Compound & Space group & System & lab value & Theory & Remark & Result \\
\hline
Co2NiCu & P-6m2 & - & - & GGA-PBE & - & magnetic moment 0.99 μB per atom \\
ordered CdSe$_{0.5}$Te$_{0.5}$ & R3m, No. 160 & -2% biaxial strain in the (0001) plane & - & r²SCAN+rVV10 & - & lowest optical phonon at the zone centre (negative if imaginary) 26.58 cm⁻¹ \\
iridium nickel germanide (IrNiGe) & Pmn2$_1$, No. 31 & - & - & GGA-PBE & - & density of states within about 0.4 eV of the Fermi level 0.568 states/eV per atom \\
indium yttrium aluminum nitride (InYAl$_2$N$_4$) & P3m1, No. 156 & - & - & PET-MAD-S 1.6 (machine-learned potential) & - & volume 13.5 Å³ per atom \\
tungsten hafnium oxide (WHfO$_4$) & Pmn2$_1$, No. 31 & - & - & GGA-PBE & doubtful & formation energy -2.50 eV per atom \\
SnPbSi14 & P-42m & - & - & PET-OMat-S (machine-learned potential) & - & bulk modulus 76 GPa \\
NiAs-type STi & - & -0.5% uniaxial strain along [0001] & unstrained STi (P63/mmc): volume = 15.18 Å³/atom (diffraction) & GGA-PBE & - & volume 14.8 Å³ per atom \\
B$_2$CaO$_6$Sn & R$\bar{3}$, No. 148 & - & - & HSE06@PBE & - & theoretical band gap 5.80 eV \\
ordered Ge$_{1.5}$Si$_{1.5}$N$_4$ & R3, No. 146 & -3.6% biaxial strain in the (0001) plane, other dimensions held & - & MACE-MPA-0+D3(BJ) (machine-learned potential) & - & energy relative to the unstrained cell 49.45 meV/atom; mean in-plane stress, positive in tension -21.98 GPa \\
cesium lead bromide (CsPbBr$_3$) & I4/mcm, No. 140 & - & - & GGA-PBE & doubtful: it includes the strain energy of another functional's geometry & energy relative to the Pnma structure 3.61 meV/atom \\
ordered Hf$_{0.2}$Zr$_{0.8}$O$_2$ & R$\bar{3}$m, No. 166 & at 20 GPa & - & HSEsol & - & theoretical band gap 5.16 eV \\
Ta-W-Co compound TaWCo$_4$ & F$\bar{4}$3m, No. 216 & - & - & GGA-PBE & - & density of states within about 0.2 eV of the Fermi level 1.610 states/eV per atom; spin polarisation near the Fermi level -8.27 %; largest spin moment on one atom 0.145 μB \\
titanium tantalum carbide (TiTaC$_2$) & R$\bar{3}$m, No. 166 & - & - & r²SCAN+rVV10 & - & density of states within about 0.2 eV of the Fermi level 0.277 states/eV per atom \\
WMoO6 & P4/mmm & P4/mmm order with 33% unlike pairs & - & r²SCAN & - & energy relative to the Fm-3m order -0.956 meV/atom \\
Mg$_5$Se$_6$Te$_2$Zn$_3$ & P1, No. 1 & P1 order with 54% unlike pairs & - & LDA & - & theoretical smallest direct gap 1.293 eV \\
Ta-Cr-Ga compound Ta$_3$Cr$_3$Ga$_2$ & Pmm2, No. 25 & - & - & optB88-vdW & - & density of states within about 0.2 eV of the Fermi level 0.894 states/eV per atom; largest spin moment on one atom 0.000 μB \\